First-principles data

| crystal | symmetry | experiment | theory | formation energy [eV atom⁻¹] |
|---|---|---|---|---|
| cubic ScF3 | Fd-3m | ScF3 (Pm-3m): formation enthalpy = -1629 kJ/mol (298.15 K, fluorine calorimetry) | r²SCAN | -4.2 |